{"formula": "hexagonal CrNbN2", "sg": "P-6m2, no. 187", "xc": "MACE-MPA-0 (machine-learned potential)", "bulk modulus B0 [GPa]": 274}
{"formula": "Mg2Cd3HgTe6", "sg": "Cm", "case": "+1% biaxial strain in the (100) plane", "xc": "PBE", "atomic volume [Å³ per atom]": 36.0}
{"formula": "Al3PBiSb", "sg": "P3m1", "xc": "PET-OMat-S (machine-learned potential)", "formation enthalpy [eV atom⁻¹]": -0.13}
{"formula": "rhombohedral Ga2Al3P3As2", "sg": "R3m, no. 160", "case": "+0.75% biaxial strain in the (0001) plane", "xc": "PBEsol+D3", "electron band mass [m0]": 0.12}
{"formula": "tetragonal InNaO", "sg": "P4/mmm, no. 123", "case": "+2.4% biaxial strain in the (001) plane", "xc": "PBE+rVV10L", "atomic volume [Å³ per atom]": 17.9}
{"formula": "RhCo3Ni4Al8", "sg": "P4/mmm", "case": "+1.2% uniaxial strain along [001]", "xc": "LDA", "unit cell dimension a [Å]": 2.817, "c-axis length [Å]": 23.04, "calculated density [g/cm³]": 6.634, "mean nearest-neighbour (NN) spacing [Å]": 2.448, "minimum distance from Ni to its nearest neighbors [Å]": 2.455, "maximum distance from Ni to its first-shell neighbors [Å]": 2.829}
{"formula": "B2 YZn", "sg": "Pm-3m", "xc": "BLYP", "atomic volume [Å³ per atom]": 23.6, "measured": "volume 22.90 Å³/atom (diffraction)"}
{"formula": "rock-salt NaI", "xc": "LDA", "electron band mass [m0]": 0.24}
{"formula": "MgCdCl4", "case": "nanosheet, +4% uniaxial strain in its plane, at right angles to a shortest lattice vector, other dimensions held", "xc": "HSE06", "calculated energy band gap [eV]": 5.67}
{"formula": "hexagonal WMoTe4", "sg": "P-6m2, no. 187", "xc": "SCAN", "orientationally averaged effective hole mass (harmonic average) [m0]": 0.506}
{"formula": "orthorhombic Ti2TaWAl8", "sg": "Imm2, no. 44", "case": "+1.5% uniaxial strain along [100]", "xc": "PBE", "D(E) averaged from about 0.4 eV below to about 0.4 eV above EF [states/eV per atom]": 0.503}
{"formula": "tetragonal Al2AsSb", "sg": "P-4m2, no. 115", "xc": "PET-MAD-S 1.6 (machine-learned potential)", "atomic volume [Å³ per atom]": 26.1}
{"formula": "rhombohedral SnGeSeTe", "sg": "R3m, no. 160", "xc": "rVV10", "unit cell dimension a [Å]": 4.287, "c-axis length [Å]": 22.07, "calculated density [g/cm³]": 5.643, "mean nearest-neighbour (NN) spacing [Å]": 2.892}
{"formula": "rhombohedral InGa2Al2P5", "sg": "R3m, no. 160", "xc": "PBE", "electron band mass [m0]": 0.12}
{"formula": "monoclinic Ag4Ga4SSe7", "sg": "Pm, no. 6", "case": "on the lattice of In4Ga4SSe7", "xc": "PBEsol+D3(BJ)", "calculated energy band gap [eV]": 0.00}
{"formula": "monoclinic Ge3Si7", "sg": "Cm, no. 8", "case": "-1.2% uniaxial strain along [100]", "xc": "PBE", "maximum distance from Si to its first-shell neighbors [Å]": 2.422, "average lateral strain [%]": 0.229}
{"formula": "monoclinic RuCo3Si8", "sg": "C2/m, no. 12", "case": "at 20 GPa", "xc": "PBE", "atomic volume [Å³ per atom]": 12.3}
{"formula": "trigonal CuBiO2", "sg": "P3m1, no. 156", "case": "at 4 GPa", "xc": "PBE", "unit cell dimension a [Å]": 3.934, "c-axis length [Å]": 4.749, "calculated density [g/cm³]": 7.942, "mean nearest-neighbour (NN) spacing [Å]": 2.150, "minimum distance from Cu to its nearest neighbors [Å]": 2.150, "maximum distance from Cu to its first-shell neighbors [Å]": 2.299}
{"formula": "orthorhombic CuV2O5", "sg": "Cmcm, no. 63", "xc": "r2SCAN", "magnetic moment [μB/atom]": 0.12}
{"formula": "cubic ZnFeCo4S8", "sg": "F-43m, no. 216", "xc": "PBE", "formation enthalpy [eV atom⁻¹]": -0.45}
{"formula": "tetragonal Ba2PbSnO6", "sg": "P4/mmm, no. 123", "case": "+0.5% uniaxial strain along [110]", "xc": "r2SCAN", "unit cell dimension a [Å]": 5.974, "c-axis length [Å]": 4.210, "calculated density [g/cm³]": 7.697, "mean nearest-neighbour (NN) spacing [Å]": 2.256, "minimum distance from Sn to its nearest neighbors [Å]": 2.053, "maximum distance from Sn to its first-shell neighbors [Å]": 2.105}
{"formula": "TiWO4", "sg": "Cmmm", "case": "on the lattice of NbWO4", "xc": "PBE", "remark": "doubtful", "D(E) averaged from about 0.2 eV below to about 0.2 eV above EF [states/eV per atom]": 0.634}
{"formula": "zinc-blende MgSe", "sg": "F-43m, no. 216", "xc": "PBEsol", "calculated energy band gap [eV]": 2.52, "measured": "band gap 4.0 eV (zincblende)"}
{"formula": "monoclinic ZrPdNi2Si4", "sg": "Pm, no. 6", "xc": "LDA", "remark": "doubtful: it includes the strain energy of another functional's geometry", "formation enthalpy [eV atom⁻¹]": -0.55}